First-principles data

With r2SCAN meta-GGA, we obtain for zeta-FeZn13 (+2.4% (001) biaxial strain) a lattice parameter a of 10.86 Å, a unit-cell parameter b of 7.664 Å, a cell parameter along the c axis of 4.910 Å, a calculated density of 7.504 g/cc, an average nearest-neighbor distance ⟨dNN⟩ of 2.532 Å and a d_min(Zn–first shell) of 2.455 Å. In experiments on FeZn13 (C2/m), a = 10.862, b = 7.608, c = 5.061 Å (X-ray diffraction, on the paper's own axes). In experiments on unstrained FeZn13 (monoclinic, C2/m), the density is 7.18 g/cm³.
Calculations on YGaSn (P6/mmm, hexagonal) with SevenNet-0 (machine-learned potential) (remark: doubtful: it relaxed to a cell whose proportions differ from the given one's by over 8%; without LO-TO splitting) yield an ω_max(Γ) of 180 cm-1.
Calculations on Sr2In6Si (P-3m1) with r2SCAN meta-GGA yield a ΔHf of -0.3 eV atom⁻¹.
With HSE06 hybrid DFT, we obtain for CuBSSe (Cc, monoclinic) (at a pressure of 16 GPa) a calculated band gap of 2.0 eV.
With DFT (PBEsol), we obtain for U2Ta (P6/mmm, hexagonal) a calculated density of 19.54 g/cc, an average nearest-neighbor distance ⟨dNN⟩ of 2.780 Å, a lattice parameter a of 4.796 Å, a cell parameter along the c axis of 2.802 Å and an average distance from the Ta site to its 14 nearest neighbors of 3.060 Å.
Calculations on Co2Al3 (P-3m1, trigonal) with DFT-LDA yield a density of electronic states g(E) within roughly 0.2 eV on either side of the Fermi level of 0.761 states/eV per atom.
With DFT (PBEsol), we obtain for Ag3Au3In2 (C2, monoclinic) (remark: doubtful) a density of electronic states g(E) within roughly 0.4 eV on either side of the Fermi level of 0.315 states/eV per atom.
Calculations on CdAl4As2P2S (Pm, monoclinic) (+1.5% (001) biaxial strain) with HSE06 hybrid DFT yield a V/N of 23 Å^3/atom.
With DFT (PBEsol), we obtain for AlO (P41212) an average electron effective mass of 1.10 m₀.
Calculations on C2H12Ga2N2 (P21/c, monoclinic) (at a pressure of 8 GPa) with HSE06+D3(BJ) yield an average electron effective mass of 1.19 m₀.
Calculations on rock-salt ScSb (Fm-3m) with r2SCAN meta-GGA yield a bulk modulus B0 of 71 GPa. As measured, it has a bulk modulus of 58 GPa (powder, synchrotron X-ray diffraction under pressure).
Calculations on Pb2SnTiO6 (Fm-3m) with r2SCAN meta-GGA yield a V/N of 13 Å^3/atom.
With DFT-LDA, we obtain for Li2GeTe3 (Imm2, orthorhombic) a V/N of 29 Å^3/atom.
Calculations on C8H26Al2N4 (P-1, triclinic) (at a pressure of 1.5 GPa) with GW (G0W0@r2SCAN) yield a calculated band gap of 6.2 eV.
Calculations on CdZn2STe2 (C222, orthorhombic) (+2% (001) biaxial strain) with HSE06 hybrid DFT yield a V/N of 25 Å^3/atom.
With PET-OMat-S (machine-learned potential), we obtain for Ag8Al (I4/mmm, tetragonal) a ΔHf of 0.0 eV atom⁻¹.
With r2SCAN+SOC, we obtain for V7Ir (Im-3m, cubic) a ΔHf of -0.3 eV atom⁻¹.
Calculations on MgCdO2 (Pmmn) with SevenNet-l3i5 (machine-learned potential) yield a GH of 62.19 GPa, an aggregate Young's modulus Y (VRH) of 162.2 GPa, an isotropic Poisson ratio (VRH) of 0.304, a polycrystalline longitudinal sound velocity of 6.071 km/s, a polycrystalline shear wave velocity of 3.222 km/s and a Debye temperature from elastic wave velocities of 472.3 K.
Calculations on B6PN3Sb2 (P3m1, trigonal) with PET-OMat-S (machine-learned potential) yield a GH of 46.22 GPa, an aggregate Young's modulus Y (VRH) of 123.5 GPa, an elastic stiffness constant C11 of 196.4 GPa, an elastic stiffness constant C12 of 121.1 GPa, an elastic stiffness constant C13 of 65.77 GPa and an elastic stiffness constant C33 of 236.2 GPa.
Calculations on Mg2VO3 (Immm, orthorhombic) with vdW-DF-C09 yield an average electron effective mass of 0.38 m₀.
Calculations on purple plague (AuAl2) (Fm-3m) with HSE06 hybrid DFT yield a calculated band gap of 0.0 eV. Experimentally, it has a band gap of 0 eV (a metal, no gap).
With PET-MAD-S 1.6 (machine-learned potential), we obtain for WTiCSi (R3m, rhombohedral) a softest optical mode frequency at q = 0 (negative if unstable) of 177.8 cm-1.
Calculations on TaMnPt6 (P4/mmm, tetragonal) with r2SCAN meta-GGA yield a ΔHf of -0.7 eV atom⁻¹.
With WC, we obtain for Ta2CrFeRu2 (C2/m, monoclinic) ([100] axis strained uniaxially by +4.5%) (remark: doubtful) a calculated band gap of 0.0 eV.